## Pd3Zn2Al2 intermetallic (space group R-3m), (0001) surface plane, 13.6 Å thick
LDA results
WF: 4.03 eV

## LaTiO3 (space group C2/m), (001) surface, 11.7 Å film
PBEsol results
remark: doubtful: the gap is so narrow that the bands may be crossed or inverted
computed minimum direct energy gap: 0.170 eV
lab value: bulk LaTiO3 (orthorhombic perovskite, Pbnm, Pnma): band gap 0.2 eV

## MoWS2Se2 (space group Pmn21), W-site Nb (Nb_W), site fraction 1/4
r2SCAN+rVV10 results
lattice parameter a: 3.265 Å
b: 12.76 Å
cell parameter along the c axis: 5.644 Å
mean dopant-site bond length (CN = 6): 2.501 Å
change in average atomic volume: 0.369 %

## Ni2AgAl3 (space group P3m1)
PET-OMat-S (machine-learned potential) results
bulk modulus B: 115 GPa

## SrBaPBr (space group R3m), neutral P vacancy (V_P), 28 atoms per supercell, pure elements as reference
PET-OMat-S (machine-learned potential) results
defect formation enthalpy ΔH_f: 3.35 eV

## Cs2La2Bi2S (cesium lanthanum bismuth sulfide) (space group I4/mmm)
HSEsol results
computed energy band gap: 0.00 eV

## Mg2Cd3Te5 (space group R3m), (11-20) surface, 6.9 Å film
PBEsol results
computed minimum direct energy gap: 1.820 eV
lab value: Cd0.6Mg0.4Te (alloy, F-43m): band gap 2.35 eV (film, 5 K)

## Ga3TeSeS (space group Cm), free-standing 2D crystal, 2 monolayers
r2SCAN+D3(BJ) results
cleavage energy E_cl: 0.26 J m-2

## TiTaIr2Co4 intermetallic (space group Pmm2), neutral Ta-on-Ir antisite (Ta_Ir) (next to 6 Co, 2 Ir, 2 Ta and 2 Ti), 32 atoms per supercell, pure elements as reference
PBEsol results
defect formation enthalpy ΔH_f: 1.02 eV

## scheelite-type strontium chromate(VI), (001) surface plane, 9.2 Å thick
PBEsol results
computed minimum direct energy gap: 2.388 eV

## Sc3Te2S2(010) slab (space group C2/m), 9.4 Å thick
PBEsol results
WF: 4.12 eV

## Ba2As (barium arsenide), (100)-oriented slab, approximately 10 Å thick
HSE06 results
computed energy band gap: 0.00 eV

## K2PdS2 (potassium palladium sulfide) (space group Cmc21)
PET-MAD-S 1.6 (machine-learned potential) results
ΔE_f: -1.09 eV/atom

## Nb3TeCl7 (space group P-3m1), free-standing 2D crystal, 1 layer thick
vdW-DF2 results
remark: doubtful
electron affinity χ: 4.97 eV

## V9Zn2Si16 (vanadium zinc silicide) (space group C2), intermediate pair configuration
PET-OMat-S (machine-learned potential) results
pair interaction energy (negative = attractive): -0.003 eV

## CuAuSeS3 (space group P21/m)
HSE06 results
lattice parameter a: 4.691 Å
b: 6.981 Å
cell parameter along the c axis: 7.764 Å
ρ: 5.737 g cm⁻³
average nearest-neighbor distance ⟨d_NN⟩: 2.233 Å
lattice angle β of the conventional cell: 97.25 °

## 2H-MoS2 (space group P63/mmc), La substituting for Mo, 1 in 8
rVV10 results
remark: doubtful
M_tot per cell: 1.844 μB
max. atomic spin moment m_s: 0.253 μB

## Ba2CaCr2O6 (barium calcium chromium oxide) (space group I4/mmm), neutral Cr vacancy (V_Cr), 44 atoms per supercell, pure elements as reference
HSE06 results
defect formation enthalpy ΔH_f: 4.19 eV

## Ti3In intermetallic (space group Pmmn), (100) surface plane, 11.8 Å thick
MS-PBEl results
WF: 4.20 eV

## Cs6Na2Pb7Sb (cesium sodium lead antimonide) (space group P1), closely spaced impurity pair
HSE06 results
remark: doubtful: it includes the strain energy of another functional's geometry
pair interaction energy (negative = attractive): -0.544 eV

## WSnS4 (tungsten tin sulfide) (space group Cm), free-standing 2D crystal, 1 layer thick
r2SCAN+rVV10 results
density of states within about 0.2 eV of the Fermi energy: 0.273 states/eV per atom

## CrPd14Ag intermetallic (space group P4/mmm), neutral Pd vacancy (V_Pd) (site 4 of 5), supercell size: 32 atoms
HSE06 results
density of states within about 0.4 eV of the Fermi energy: 0.607 states/eV per atom
spin polarisation near the Fermi level: -57.88 %
M_tot per cell: 0.362 μB
max. atomic spin moment m_s: 3.551 μB

## CoPTe(100) slab (space group Pmn21), 7.2 Å thick
HSE06 results
ionization potential (IP): 4.94 eV

## KNbO3 (space group Amm2), Bi substituting for Nb, 1 in 6
PET-OMat-S (machine-learned potential) results
ΔE_sub: 6.88 eV